triclinic silica in P1, (001) in-plane biaxial strain of +0.5% by HSE06@PBE -> theoretical smallest direct gap 7.476 eV [experiment: unstrained SiO2 (P42/mnm): optical gap = 8.75 eV (single crystal, 290 K, optical absorption threshold)]
hexagonal bismuth monoselenide in P63/mmc, in the unit cell of InSe by r²SCAN -> theoretical band gap 0.00 eV
rhombohedral Pb3ZnSe4 in R-3m, P = 6 GPa by PBE+D3 -> volume 24.4 Å³ per atom
Mo2S3Se in P21/m, +2.4% biaxial strain in the (001) plane by PET-OMat-S+D3(BJ) (machine-learned potential) -> energy relative to the unstrained cell 15.28 meV/atom, mean in-plane stress, positive in tension 5.530 GPa